Calculated properties

When CaGe2Al2 (P-3m1) is measured, the volume is 21.68 Å³/atom (293 K, diffraction). Calculations on CaGe2Al2 (P4/nmm) with PET-OMat-S (machine-learned potential) yield a volume of 21.6 Å^3/atom.